Computed values

Within PET-OMat-S (machine-learned potential), Fe₆Al₃VSi₂ (Cmmm) (-0.8% uniaxial strain along [001]) is found to have a lowest q = 0 optical phonon frequency ν_opt (minus sign if imaginary) of 180.8 cm^-1.

ordered Ga₀.₂Al₀.₈N (I4/m) was studied in r2SCAN, where its C33 equals 450.8 GPa, its C44 equals 313.2 GPa, its Poisson's ratio (Hill) equals 0.180, its aggregate compressional wave velocity VP equals 10.80 km/s, its transverse acoustic velocity vT in polycrystalline form equals 6.744 km/s and its Debye temperature ΘD from the average sound velocity equals 1085 K.

Ca₂Rh₃Sb (R-3m) was studied in PBEsol, where its K0 equals 122 GPa.

In experiments on ZnS (phase not stated) at ambient pressure, the thermal conductivity is 27 W/(m K) (grade ZnS(m)). In experiments on ZnS (sphalerite, F-43m) at ambient pressure, the thermal conductivity is 26.6 W/(m K). In experiments on ZnS (wurtzite, P63mc) at ambient pressure, the thermal conductivity is 27 W/(m K) (in the basal plane). 4H-ZnS (P63mc) (at 2.5 GPa) was studied in PBEsol, where its lowest q = 0 optical phonon frequency ν_opt (minus sign if imaginary) equals 51.45 cm^-1, its lattice thermal conductivity at 300 K, averaged over x, y and z equals 35.06 W m⁻¹ K⁻¹, its phonon thermal conductivity κph in the plane normal to c at 300 K equals 35.81 W m⁻¹ K⁻¹, its c-axis κ_lat at 300 K equals 33.56 W m⁻¹ K⁻¹ and its average lattice thermal conductivity of the isotopically pure crystal at 300 K equals 40.25 W m⁻¹ K⁻¹.

Within r2SCAN, WTi₂Ru₅ (Fmm2) is found to have a ρ_calc of 11.35 g/cm3, an avg. NN distance rNN of 2.601 Å, a cell length a of 5.830 Å, a b-axis length of 8.729 Å, a unit-cell parameter c of 9.031 Å and a mean bond length between the Ti site and its 12 nearest neighbours of 2.751 Å.

In experiments on unstrained HfGe2 (Cmcm), the volume is 18.03 Å³/atom (diffraction). Within HSE06, hafnium digermanide (HfGe₂) (Cmcm) (-4.5% biaxial strain in the (010) plane) is found to have an average volume per atom of 16.9 Å³/atom.

Li₃Tl₂Br₅ (C2/m) (+1% biaxial strain in the (001) plane) was studied in PBEsol, where its low-frequency dielectric constant equals 15.7.

Within PBEsol, CaYB₂O₆ (R-3) is found to have an arithmetic mean of the Voigt and Reuss shear moduli of 38.46 GPa, an isotropic Young's modulus in the Voigt–Reuss–Hill (VRH) scheme of 102.3 GPa, a C11 of 183.6 GPa, a C12 of 84.60 GPa, a C13 of 74.58 GPa and a C33 of 107.7 GPa.